Computed values

GGA-PBEsol predicts that GaAl3N2As2 (R3m) has a formation energy of -0.44 eV per atom.

PW91 gives D03 Ni3Sn (remark: doubtful: it includes the strain energy of another functional's geometry) a formation energy of -0.07 eV per atom. Experimentally, Ni3Sn (P63/mmc) has a formation enthalpy of -93.8 kJ/mol.

GGA-PBE predicts that K2La2Zr3O10 (I4/mmm, #139) has a formation energy of -3.11 eV per atom.

GGA-PBE predicts that Cs2BiVO4 (C2, #5) has a formation energy of -1.56 eV per atom.

LAK gives CuAl3 (C2/m, #12) a formation energy of -0.05 eV per atom.

GGA-PBE gives Hf4Zr3C3N4 (I4mm, #107) a formation energy of -1.46 eV per atom.

GGA-PBEsol gives Sr2ZrPbO6 (P4/m, #83) a formation energy of -2.59 eV per atom.

rVV10 gives germanium(II) sulfide (GeS) (Fm-3m, #225) a formation energy of -0.39 eV per atom. In experiments on GeS (Pnma), the formation enthalpy is -69 kJ/mol (298 K).

r2SCAN meta-GGA gives BeCd3S2Se2 (P3m1) (remark: doubtful: it includes the strain energy of another functional's geometry) a formation energy of -0.78 eV per atom.

r2SCAN meta-GGA predicts that Nb2CB (R-3m, #166) has a formation energy of -0.67 eV per atom.

PET-MAD-S 1.6 (machine-learned potential) gives PbCdTe2 (Imma) a formation energy of -0.45 eV per atom.

DFT-LDA predicts that In2AlP2As (Imm2, #44) has a formation energy of -0.34 eV per atom.

SCAN predicts that SnSi3Ge4 (Cm) (Cm order with 46% unlike pairs) (remark: doubtful: it includes the strain energy of another functional's geometry) has a formation energy of 0.09 eV per atom.

rSCAN gives Ta5NbN6 (P-62m, #189) (remark: doubtful: it includes the strain energy of another functional's geometry) a formation energy of -1.39 eV per atom.

DFT-LDA gives HfPtS4 (P2/m, #10) (remark: doubtful: it includes the strain energy of another functional's geometry) a formation energy of -1.02 eV per atom.

PET-OMat-S (machine-learned potential) predicts that Ba4Y2ScGaSe10 (Cm, #8) has a formation energy of -1.78 eV per atom.